First-principles data

Calculations on cubic K2S (111) deposited on hexagonal MoTe2 (0001) with r²SCAN+rVV10 with HSE06 band edges yield a valence-band offset (film minus the substrate) of 0.215 eV and a conduction-band offset (film minus the substrate) of 2.36 eV.
With r²SCAN+rVV10, we obtain for bilayer TaRuS4 a normal stiffness of 86.6 GPa/nm, an interfacial shear stiffness of 21.4 GPa/nm and an interlayer distance between facing atomic planes of 2.52 angstrom.
With r²SCAN, we obtain for Aurivillius-phase SrBi2Ta2O9 [Cmc21] a magnetization M of 0.00 Bohr magnetons per atom.
With r²SCAN+rVV10, we obtain for Pnma TiSi(001) on I4/mmm Ba2ZrO4(110) a d_min (film–substrate) of 1.76 angstrom and an interface dipole potential of 1.72 eV.
With r²SCAN+rVV10, we obtain for monoclinic SnNb2O6 (001) with a hexagonal C (0001) overlayer (remark: this method failed a lab check: work of separation) an interface separation energy of 0.304 J m-2.
Calculations on cubic ordered ZnTe0.125Se0.875 [F-43m, #216] with HSE06 with spin-orbit coupling where it matters, at 300 K yield a conduction-band DOS effective mass from HSE06 of 0.14 m_e.
With HSE06 with r²SCAN's spin-orbit shift, we obtain for a SnS2/HfNCl van der Waals heterostructure a calculated bandgap of the bottom layer of 3.37 eV and a calculated bandgap of the top layer of 2.46 eV.
Calculations on GaAs0.5Sb0.5/Al0.0625Ga0.9375As0.4375Sb0.5625 on InP(001) with HSE06+SOC yield a conduction-band offset (second layer minus the first layer) of 0.0778 eV, a valence-band offset (first layer minus the second layer) of -0.0418 eV, a calculated bandgap of the first layer of 0.741 eV and a calculated bandgap of the second layer of 0.777 eV.
With r²SCAN, we obtain for hexagonal Nb3Te4 [P63/m, #176] an atomic volume of 26.5 Å³/atom. As measured, it has a volume of 25.69 Å³/atom (diffraction).
Calculations on Pm-3m ScPt3(111) on I4/mcm Hf2Ge(112) with r²SCAN+rVV10 yield an interface separation energy of 4.09 J m-2, a d_min (film–substrate) of 2.50 angstrom and a contact potential of 1.31 eV.
With r²SCAN+rVV10, we obtain for monoclinic TaAs2 (10-1) with a hexagonal Mg (10-10) overlayer, lattice match 4 an interface separation energy of 1.45 J m-2, a d_min (film–substrate) of 2.47 angstrom and a contact potential of -1.40 eV.
With r²SCAN+rVV10, we obtain for F-43m SiC(100) on Fm-3m LiBr(100) a d_min (film–substrate) of 1.99 angstrom.
Calculations on tetragonal CuBSe2 (103) with a tetragonal VNi3 (101) overlayer with r²SCAN+rVV10 yield a d_min (film–substrate) of 1.96 angstrom and an interface dipole potential of -0.645 eV.
Calculations on the NaTaO3–LaScO3 heterointerface, (001) orientation, at the in-plane lattice constant of SmScO3 with a dielectric-dependent hybrid+SOC yield a valence-band offset (first layer minus the second layer) of -0.126 eV, a calculated bandgap of the first layer of 4.07 eV and a calculated bandgap of the second layer of 6.20 eV.
With HSE06 with r²SCAN's spin-orbit shift, we obtain for a Mo0.25W0.75Te2/MoSi2N4 van der Waals heterostructure a calculated bandgap of the bottom layer of 2.40 eV and a calculated bandgap of the top layer of 1.22 eV.
Calculations on hexagonal InGaO3 (10-10) with a tetragonal NbAs (101) overlayer with r²SCAN+rVV10 yield a d_min (film–substrate) of 1.95 angstrom and an interface dipole potential of 0.223 eV.
With r²SCAN+rVV10, we obtain for Pbcn W2C(101) on Pbam Pb3O4(110) (remark: this method failed a lab check: work of separation) an interface separation energy of 3.58 J m-2.
With r²SCAN+rVV10, we obtain for rhombohedral CaCO3 (21-34) with a cubic ZnS (110) overlayer an interface separation energy of 0.500 J m-2, a d_min (film–substrate) of 2.02 angstrom and an interface dipole potential of 1.17 eV.
Calculations on hexagonal Ba4Ta2O9 (10-10) with a hexagonal Nb2AlC (0001) overlayer, lattice match 2 with r²SCAN+rVV10 (remark: this method failed a lab check: work of separation) yield an interface separation energy of 0.866 J m-2.
With r²SCAN+rVV10 with HSE06 band edges, we obtain for Fm-3m RbH(100) on F-43m InP(100) a valence-band offset (film minus the substrate) of -1.60 eV and a conduction-band offset (film minus the substrate) of 0.917 eV.
Calculations on Fm-3m Rh(100) on I-42m Cu2CdGeTe4(001) with r²SCAN+rVV10 yield a d_min (film–substrate) of 2.55 angstrom and an interface dipole potential of 0.465 eV.
With r²SCAN+rVV10 with HSE06 band edges, we obtain for cubic CdSe (110) deposited on cubic ZrO2 (110) a valence-band offset (film minus the substrate) of 2.18 eV and a conduction-band offset (film minus the substrate) of -1.42 eV.
With r²SCAN with HSE06 band edges, we obtain for Er on CdZnTe2(110) (remark: this method failed a lab check: a barrier's change between two contacts on one III–V crystal; this method failed a lab check: a barrier's change between two nitrides or other such compounds on Si or Ge; 4f levels left out) an electron injection barrier of 0.154 eV and a hole injection barrier of 1.32 eV.
With G0W0 with the Bethe-Salpeter equation (from r²SCAN), we obtain for rhombohedral B2InO6Y [R-3, #148] (remark: estimated for the indirect exciton, with the direct one at 6.62 eV) a calculated optical energy gap from BSE on top of G0W0 of 6.15 eV.
Calculations on cubic PtP2 (110) with a cubic Bi4Si3O12 (110) overlayer with r²SCAN+rVV10 yield an interface separation energy of 1.02 J m-2, a d_min (film–substrate) of 1.59 angstrom and an interface dipole potential of -0.656 eV.
Calculations on tetragonal CuInSe2 (101) with a hexagonal Al5C3N (0001) overlayer with r²SCAN+rVV10 yield an interface separation energy of 0.608 J m-2, a d_min (film–substrate) of 1.99 angstrom and an interface dipole potential of -0.834 eV.
With r²SCAN+rVV10, we obtain for tetragonal BaTiO3 (100) with a rhombohedral RbTmS2 (0001) overlayer, lattice match 3 an interface separation energy of 0.475 J m-2, a d_min (film–substrate) of 2.95 angstrom and an interface dipole potential of -2.56 eV.
With r²SCAN+rVV10 with HSE06 band edges, we obtain for an InOBr/Mo0.5W0.5Se2 van der Waals heterostructure a conduction-band offset (top layer minus the bottom layer) of -0.601 eV.
With HSE06 with r²SCAN's spin-orbit shift, we obtain for a TeO2/SnSe2 van der Waals heterostructure a calculated bandgap of the bottom layer of 1.45 eV and a calculated bandgap of the top layer of 3.67 eV.
Calculations on P63/mmc La(0001) on P63/mmc Ti2AlC(0001) with r²SCAN+rVV10 yield an interface separation energy of 2.74 J m-2, a d_min (film–substrate) of 3.02 angstrom and a contact potential of -1.43 eV.
Calculations on cubic GaSb (110) with a tetragonal GeO2 (110) overlayer with r²SCAN+rVV10 yield an interface separation energy of 1.09 J m-2, a d_min (film–substrate) of 1.98 angstrom and an interface dipole potential of 1.20 eV.
With r²SCAN+rVV10 with HSE06 band edges, we obtain for hexagonal MoTe2 (0001) deposited on rhombohedral GaF3 (0001) a valence-band offset (film minus the substrate) of 7.08 eV and a conduction-band offset (film minus the substrate) of 0.529 eV.